Computed values

LaTaO₄ (lanthanum tantalate) (No. 88) by DFT-r2SCAN (remark: without LO-TO splitting) -> highest phonon wavenumber at q = 0 (without LO–TO splitting) 827 cm-1; vs experiment: LaTaO4 (P21/c): highest zone-centre phonon 832 cm⁻¹ (polycrystal, 97.5% dense, infrared reflectivity fit)
HfRh2Fe (P4/mmm) by DFT-PBEsol (remark: not the ground state) -> E_form -0.52 eV/atom
Rb₂SnZn₂Te₄ (No. 12) by SCAN+rVV10 (remark: doubtful: it includes the strain energy of another functional's geometry) -> E_form -0.66 eV/atom
SrFeCoSi₂ (No. 119), (001)-plane biaxial strain: +1.5% by DFT-r2SCAN -> cell volume per atom 17.0 Å3/atom
Mo₄Al₃Pt (No. 35) by r²SCAN+SOC -> calculated energy gap 0.00 eV
LaGaF6 (Fm-3m) by rSCAN (remark: doubtful: it includes the strain energy of another functional's geometry) -> E_form -3.62 eV/atom
Ce₂Co₂Si₃Ge₃ (No. 5) by SevenNet-l3i5 (machine-learned potential) -> bulk modulus B 114 GPa
Fe₃Al₂Ge (No. 164) by DFT-r2SCAN (remark: doubtful) -> softest optical mode frequency at q = 0 (negative if unstable) -124.1 cm-1
CdHf₃N₄ (No. 221) by DFT-r2SCAN -> theoretical density 12.29 g/cm3, avg. NN distance rNN 2.282 Å, cell length a 4.564 Å, average distance from the Cd site to its 6 nearest neighbors 2.282 Å
FrNa₂AsS₄ (No. 121) by DFT (LDA) -> E_form -0.86 eV/atom
ScTiMn₄ (No. 216), ε_biax = -3% in the (111) plane, all other strains zero by DFT-r2SCAN (remark: doubtful) -> total magnetic moment per atom 0.55 μB per atom
LaCuZnGa₂ (No. 119) by DFT-r2SCAN -> cell length a 4.296 Å, lattice parameter c 10.25 Å, theoretical density 7.148 g/cm3, avg. NN distance rNN 2.666 Å
NbS (P-6m2), -1% biaxial strain in the (10-10) plane by DFT-PBEsol -> cell volume per atom 15.0 Å3/atom; vs experiment: unstrained NbS (P-6m2): volume 15.55 Å³/atom (diffraction)
CsKBiF6 (P3m1) by r²SCAN+D3(BJ) (remark: doubtful: the average over energy may be far from the value at the Fermi level itself, and can even change the other way) -> electronic density of states near the Fermi level (within about 0.4 eV) 0.292 states/eV per atom
MgHfZrPd (No. 99) by DFT-r2SCAN -> cell volume per atom 19.9 Å3/atom
KAuCl₂ (No. 12) by PET-OMAD-S (machine-learned potential) -> cell volume per atom 37.3 Å3/atom